Cu3Sr2O5 [Cmmm], Cu-site Ag (AgCu) (site 1 of 2), 1 out of 12 / r2SCAN meta-GGA / mean density of states in a window of roughly ±0.4 eV centred on E_F 0.243 states/eV per atom
WLiF6 [Fm-3m], Li-site Mg (MgLi), 1 out of 4 / GGA-PBEsol (remark: doubtful: the average over energy may be far from the value at the Fermi level itself, and can even change the other way) / mean density of states in a window of roughly ±0.4 eV centred on E_F 0.969 states/eV per atom
Ga3AuSc2 [P3m1], neutral Au-site vacancy (VAu), 36-atom host supercell / GGA-PBEsol / mean density of states in a window of roughly ±0.4 eV centred on E_F 0.453 states/eV per atom
AlTaTiC [P-6m2], C-site S (SC), 1 out of 8 / r2SCAN meta-GGA / mean density of states in a window of roughly ±0.4 eV centred on E_F 0.371 states/eV per atom
θ-TaN [P-6m2] / r2SCAN meta-GGA / mean density of states in a window of roughly ±0.4 eV centred on E_F 0.038 states/eV per atom
Sr2CaPdAl3Ge2 [Amm2] / HSE06 hybrid DFT / mean density of states in a window of roughly ±0.4 eV centred on E_F 0.350 states/eV per atom / polycrystalline shear modulus in the Voigt-Reuss-Hill approximation 42.03 GPa / VRH-averaged elastic modulus E 102.3 GPa / maximum phonon frequency at Γ (simulation cell) 295.2 cm-1 / energy of mixing ΔE_mix (reference states: Ca3PdAl3Ge2 and Sr3PdAl3Ge2, both in space group P-62m) 4.327 meV/atom / VRH Poisson's ratio 0.217
Ru2CaBSi2 [P4/mmm] / rSCAN / mean density of states in a window of roughly ±0.4 eV centred on E_F 0.308 states/eV per atom
Bi2Pd4Sr [P4_2/mnm] / HSE06 hybrid DFT / mean density of states in a window of roughly ±0.4 eV centred on E_F 0.404 states/eV per atom
IrTaSi [Pnma], Ta-site Ag (AgTa), 12.5% Ag-doped / OFR2 / mean density of states in a window of roughly ±0.4 eV centred on E_F 0.404 states/eV per atom
VMo7 [R-3m], Hf substituting for V, 1 in 4 / HSE06 hybrid DFT / mean density of states in a window of roughly ±0.4 eV centred on E_F 0.407 states/eV per atom
AuPtSr2N [P4/mmm], neutral Au interstitial (Au_i), 30-atom host supercell / GGA-PBEsol / mean density of states in a window of roughly ±0.4 eV centred on E_F 0.423 states/eV per atom
Al4Ga3AgSr2 [P-4m2] / sX-LDA (remark: doubtful) / mean density of states in a window of roughly ±0.4 eV centred on E_F 0.238 states/eV per atom
RuPdGa2 [Fm-3m], neutral Pd-on-Ga antisite, 32-atom cell / HSE06 hybrid DFT / mean density of states in a window of roughly ±0.4 eV centred on E_F 0.236 states/eV per atom
TiMoMn4 [F-43m], Fe substituting for Mn, 1 in 16 / optB86b-vdW / mean density of states in a window of roughly ±0.4 eV centred on E_F 1.462 states/eV per atom
NbZr3HfN5 [I4mm] / HSE06 hybrid DFT (remark: doubtful) / mean density of states in a window of roughly ±0.4 eV centred on E_F 0.296 states/eV per atom
Co2FeMnAs2 [Pmc2_1] / r2SCAN meta-GGA / mean density of states in a window of roughly ±0.4 eV centred on E_F 0.530 states/eV per atom / spin polarisation near the Fermi level -1.28 % / highest spin moment of any atom 3.737 Bohr magnetons
Mo3Nb2Hf [P4/mmm] / r2SCAN+SOC / mean density of states in a window of roughly ±0.4 eV centred on E_F 1.012 states/eV per atom
ZnIrSrO5 [C2/c], Zn-site Cd (CdZn), 1 out of 4 / BEEF-vdW / mean density of states in a window of roughly ±0.4 eV centred on E_F 0.456 states/eV per atom / spin polarisation near the Fermi level -0.89 % / net spin magnetic moment per cell 9.407 Bohr magnetons / highest spin moment of any atom 1.199 Bohr magnetons
Mo4AlS8 [F-43m] / DFT-LDA / mean density of states in a window of roughly ±0.4 eV centred on E_F 0.526 states/eV per atom / highest spin moment of any atom 0.001 Bohr magnetons
TiVMo2N4 [P-6m2], F substituting for N (next to 3 Mo and 3 V), 1 in 16 / r2SCAN meta-GGA / mean density of states in a window of roughly ±0.4 eV centred on E_F 0.417 states/eV per atom
Nb2TiGe6 [C222] / rev-vdW-DF2 / mean density of states in a window of roughly ±0.4 eV centred on E_F 0.339 states/eV per atom
hcp nickel / GGA-PBEsol / mean density of states in a window of roughly ±0.4 eV centred on E_F 1.678 states/eV per atom / spin polarisation near the Fermi level -66.43 % / highest spin moment of any atom 0.590 Bohr magnetons; vs experimental value: Ni (Fm-3m): ordered moment 0.6 μB (for Ni, reduced to saturation at 0 K)
VK2FCl4 [P4/mmm], neutral vanadium-site vacancy (v_V), 32-atom host supercell / GGA-PBEsol / mean density of states in a window of roughly ±0.4 eV centred on E_F 0.435 states/eV per atom / spin polarisation near the Fermi level 67.35 % / net spin magnetic moment per cell 3.011 Bohr magnetons / highest spin moment of any atom 0.814 Bohr magnetons
Al2Au4Sr3 [C2/m], Au-site Ag (AgAu) (3-fold site), 1 out of 12 / OFR2 / mean density of states in a window of roughly ±0.4 eV centred on E_F 0.546 states/eV per atom